First-principles data

When CsRbMnCl4 (No. 107) (spins alternating (110) planes) is calculated with GGA-PBE, the density is 3.123 g/cc and the average nearest-neighbor distance is 2.793 Å.
When rock-salt ScN (Fm-3m) (-2.4% uniaxial strain along [110]) is calculated with GGA-PBEsol, the density is 4.464 g/cc, the average nearest-neighbor distance is 2.211 Å, the minimum first-shell distance around Sc is 2.211 Å, the distance from scandium to the furthest atom in its first coordination sphere is 2.244 Å and the ⟨ε_⊥⟩ is 0.466 %. In experiments on unstrained ScN (cubic, Fm-3m), the density is 4.21 g/cm³ (theoretical (fully dense) density).
We ran r2SCAN meta-GGA on PdNiSi2 (No. 31) and found that its density is 6.851 g/cc, its average nearest-neighbor distance is 2.336 Å, its length of lattice vector a is 3.391 Å, its b lattice parameter is 5.387 Å, its c lattice constant is 5.873 Å and its Pd-site bond length averaged over the 6 nearest neighbours is 2.447 Å.
When GaAlN2 (No. 216) is calculated with GGA-PBEsol, the density is 4.741 g/cc, the average nearest-neighbor distance is 1.908 Å and the length of lattice vector a is 8.875 Å.
When BaSrPb2O6 (P4/mmm) is calculated with GGA-PBE, the density is 7.551 g/cc, the average nearest-neighbor distance is 2.332 Å, the length of lattice vector a is 4.324 Å, the c lattice constant is 8.647 Å and the Pb-site bond length averaged over the 6 nearest neighbours is 2.162 Å.
When CuInCr2Se6 (No. 146) is calculated with GGA-PBEsol, the density is 6.317 g/cc, the average nearest-neighbor distance is 2.486 Å, the length of lattice vector a is 6.416 Å, the c lattice constant is 16.73 Å and the In-site bond length averaged over the 7 nearest neighbours is 2.799 Å.
We ran rev-vdW-DF2 on pyrite-type FeTe2 and found that its density is 8.450 g/cc, its average nearest-neighbor distance is 2.580 Å, its length of lattice vector a is 6.253 Å and its closest interatomic contact involving iron is 2.580 Å. Measurements on it find a = 6.294 Å (pyrite, synthesized under high pressure). Measurements on FeTe2 (Pnnm) find a density of 8.094 g/cm³ (300 K).
When ThSn2O6 (P-31m) is calculated with r2SCAN meta-GGA, the density is 7.501 g/cc, the average nearest-neighbor distance is 2.100 Å, the length of lattice vector a is 5.364 Å, the c lattice constant is 5.024 Å and the Sn-site bond length averaged over the 6 nearest neighbours is 2.068 Å.
When FeAs2 (Pnnm) is calculated with GGA-PBEsol, the density is 7.700 g/cc, the average nearest-neighbor distance is 2.332 Å, the length of lattice vector a is 5.259 Å, the b lattice parameter is 5.923 Å, the c lattice constant is 2.848 Å and the As-site bond length averaged over the 3 nearest neighbours is 2.350 Å. When FeAs2 (Pnnm) is measured, the density is 7.477 g/cm³ (orthorhombic, 300 K) and a = 5.291, b = 5.987, c = 2.88 Å (powder XRD, on the paper's own axes).
We ran GGA-PBEsol on TaGe (No. 194) (at 4 GPa, started as NiAs type) and found that its density is 13.09 g/cc, its average nearest-neighbor distance is 2.681 Å and its closest interatomic contact involving tantalum is 2.681 Å.
We ran r2SCAN meta-GGA on Cd (Fm-3m) and found that its density is 8.599 g/cc, its average nearest-neighbor distance is 3.131 Å, its length of lattice vector a is 4.428 Å and its closest interatomic contact involving cadmium is 3.131 Å. Experimentally, Cd (hcp, P63/mmc) has a density of 8.64 g/cm³ (293 K).
We ran GGA-PBEsol on layered LiTiO2 (R-3m) and found that its density is 4.070 g/cc, its average nearest-neighbor distance is 2.055 Å, its length of lattice vector a is 2.877 Å, its c lattice constant is 14.82 Å and its Ti-site bond length averaged over the 6 nearest neighbours is 2.040 Å. In experiments on LiTiO2 (Fm-3m), the density is 3.8 g/cm³ (powder, cubic, disordered Li and Ti).
When ZnS (No. 194) is calculated with r2SCAN meta-GGA, the density is 4.929 g/cc, the average nearest-neighbor distance is 2.541 Å, the length of lattice vector a is 3.592 Å, the c lattice constant is 5.876 Å and the closest interatomic contact involving zinc is 2.541 Å. In the lab, ZnS (phase not stated) shows a density of 4.04 g/cm³.
When Ru3Rh (No. 25) is calculated with GGA-PBEsol, the density is 12.62 g/cc, the average nearest-neighbor distance is 2.634 Å, the length of lattice vector a is 2.689 Å, the b lattice parameter is 4.259 Å, the c lattice constant is 4.665 Å and the Rh-site bond length averaged over the 12 nearest neighbours is 2.664 Å.
When LiRhIn2 (No. 225) is calculated with GGA-PBE, the density is 8.107 g/cc, the average nearest-neighbor distance is 2.826 Å, the length of lattice vector a is 6.528 Å and the Rh-site bond length averaged over the 8 nearest neighbours is 2.826 Å.
We ran PBE+D3(BJ) on trigonal Se (P3221) and found that its density is 5.417 g/cc, its average nearest-neighbor distance is 2.445 Å, its length of lattice vector a is 4.042 Å, its c lattice constant is 5.133 Å and its closest interatomic contact involving selenium is 2.445 Å. As measured, it has a density of 4.79 g/cm³ (metallic, 298 K) and a = 4.366, c = 4.954 Å (hexagonal A8).
When KBiF4 (No. 65) is calculated with GGA-PBEsol, the density is 4.403 g/cc, the average nearest-neighbor distance is 2.309 Å, the length of lattice vector a is 7.952 Å, the b lattice parameter is 8.213 Å, the c lattice constant is 3.743 Å and the K-site bond length averaged over the 6 nearest neighbours is 2.623 Å.
When Al2B2N3P (Pmm2) is calculated with rev-vdW-DF2, the density is 2.638 g/cc, the average nearest-neighbor distance is 1.613 Å, the length of lattice vector a is 2.780 Å, the b lattice parameter is 5.962 Å, the c lattice constant is 5.642 Å and the average distance from the Al site to its first coordination shell is 1.793 Å.
We ran GGA-PBE on SrZnS2 (No. 166) and found that its density is 4.135 g/cc, its average nearest-neighbor distance is 2.728 Å, its length of lattice vector a is 3.975 Å, its c lattice constant is 19.12 Å and its Sr-site bond length averaged over the 6 nearest neighbours is 2.950 Å.
When Cd3Se2Te (No. 139) is calculated with GGA-PBEsol, the density is 7.179 g/cc, the average nearest-neighbor distance is 2.794 Å, the length of lattice vector a is 4.071 Å, the c lattice constant is 17.38 Å and the Cd-site bond length averaged over the 6 nearest neighbours is 2.886 Å.
When AuGaSTe (No. 160) is calculated with PBE+D3(BJ), the density is 6.896 g/cc, the average nearest-neighbor distance is 2.420 Å and the length of lattice vector a is 4.207 Å.
We ran rev-vdW-DF2 on SnPbO2 (No. 36) and found that its density is 8.147 g/cc, its average nearest-neighbor distance is 2.174 Å, its length of lattice vector a is 4.793 Å, its b lattice parameter is 5.143 Å, its c lattice constant is 11.84 Å and its Pb-site bond length averaged over the 2 nearest neighbours is 2.340 Å.
When Li2AuSn (F-43m) is calculated with GGA-PBEsol, the density is 8.208 g/cc, the average nearest-neighbor distance is 2.787 Å, the length of lattice vector a is 6.437 Å and the Sn-site bond length averaged over the 8 nearest neighbours is 2.787 Å. Measurements on it find a = 6.438 Å (diffraction).
When rock-salt TlBr (No. 225) is calculated with GGA-PBE, the density is 6.122 g/cc, the average nearest-neighbor distance is 3.378 Å, the length of lattice vector a is 6.757 Å and the Br-site bond length averaged over the 6 nearest neighbours is 3.378 Å. When TlBr (B2, Pm-3m) is measured, the density is 7.557 g/cm³. When TlBr (Fm-3m) is measured, a = 6.56 Å (film).
We ran GGA-PBEsol on AuCu3-type YIn3 and found that its density is 7.560 g/cc, its average nearest-neighbor distance is 3.229 Å, its length of lattice vector a is 4.566 Å and its In-site bond length averaged over the 12 nearest neighbours is 3.229 Å. Experimentally, YIn3 (Pm-3m) has a = 4.593 Å.
We ran rev-vdW-DF2 on SnReTe4 (No. 10) and found that its density is 8.022 g/cc, its average nearest-neighbor distance is 2.737 Å, its length of lattice vector a is 6.049 Å, its b lattice parameter is 3.639 Å, its c lattice constant is 7.715 Å and its conventional-cell β is 96.48 °.
We ran GGA-PBE on AgMnO2 (No. 194) (remark: not the ground state) and found that its density is 6.352 g/cc, its average nearest-neighbor distance is 2.055 Å, its length of lattice vector a is 3.072 Å, its c lattice constant is 24.92 Å and its Mn-site bond length averaged over the 6 nearest neighbours is 2.032 Å.
When K2CaH2I2 (No. 123) is calculated with PBE+D3(BJ), the density is 2.788 g/cc, the average nearest-neighbor distance is 2.779 Å, the length of lattice vector a is 4.644 Å, the c lattice constant is 10.33 Å and the average distance from the I site to its first coordination shell is 3.104 Å.
We ran GGA-PBE on InB2P3 (No. 146) and found that its density is 3.919 g/cc, its average nearest-neighbor distance is 2.078 Å, its length of lattice vector a is 6.106 Å, its c lattice constant is 18.06 Å and its B-site bond length averaged over the 4 nearest neighbours is 2.089 Å.
When NbMoN2Cl2 (No. 187) is calculated with PBE+D3(BJ), the density is 5.464 g/cc, the average nearest-neighbor distance is 2.299 Å, the length of lattice vector a is 3.088 Å, the c lattice constant is 10.59 Å and the Cl-site bond length averaged over the 3 nearest neighbours is 2.501 Å.
When AlBSb2 (No. 160) is calculated with GGA-PBEsol, the density is 4.981 g/cc, the average nearest-neighbor distance is 2.386 Å, the length of lattice vector a is 4.001 Å, the c lattice constant is 20.30 Å and the Al-site bond length averaged over the 4 nearest neighbours is 2.593 Å.
We ran GGA-PBE on CoZr3Ni2Si3 (No. 156) and found that its density is 5.872 g/cc, its average nearest-neighbor distance is 2.476 Å, its length of lattice vector a is 3.962 Å, its c lattice constant is 11.11 Å and its Zr-site bond length averaged over the 7 nearest neighbours is 2.703 Å.